Simulation summary

Crystal; Space group; Case; Method; V/N [A^3/atom]; experiment
N₂OSiTi; Cc, no. 9; -; DFT-PBE; 14.4; -
GeN₂Sn; I4̄2d, no. 122; -; PET-OMat-S (machine-learned potential); 14.8; -
CrN₂Zr; P4/mmm, no. 123; -; DFT-PBE; 10.9; -
Al₃InO₈Zn₂; Cm, no. 8; +1% [100] uniaxial strain; PBEsol+D3(BJ); 10.4; -
Hf5ZrN6; P-62m; +1.5% uniaxial strain along [0001]; CHGNet 0.3.0 (machine-learned potential); 11.8; -
Cd2SSe; R-3m; -; DFT-PBE; 22.3; -
GeO₆Si₂; C222, no. 21; biaxial ε∥ = -1.6%, (001) plane; DFT-PBEsol; 14.5; -
CdCrTe₂; R3m, no. 160; -; PET-OMat-S (machine-learned potential); 33.2; -
Al₂GaN₃; I4̄m2, no. 119; -; PET-OMat-S (machine-learned potential); 11.0; -
Ca₂O₆SbTa; I4/m, no. 87; at 4 GPa; DFT-PBE; 13.6; -
1T-palladium ditelluride; -; biaxial ε∥ = -0.8%, (0001) plane; DFT-PBE; 25.4; unstrained PdTe2 (P-3m1): volume = 23.90 Å³/atom (113 K, diffraction)
In2Al2PBi3; Pmm2; -1.2% biaxial strain in the (010) plane; DFT-PBEsol; 30.9; -
Ge₂N₄Si; Cc, no. 9; at 4 GPa; DFT-PBEsol; 10.5; -
Ge₃HfO₈; C2/m, no. 12; -; MACE-MPA-0+D3(BJ) (machine-learned potential); 10.2; -
Ag₅As; R32, no. 155; biaxial ε∥ = -0.8%, (0001) plane; PET-OMAD-S (machine-learned potential); 16.8; -
Se₆Sn₂Ti; R3̄, no. 148; -; DFT (LDA); 23.1; -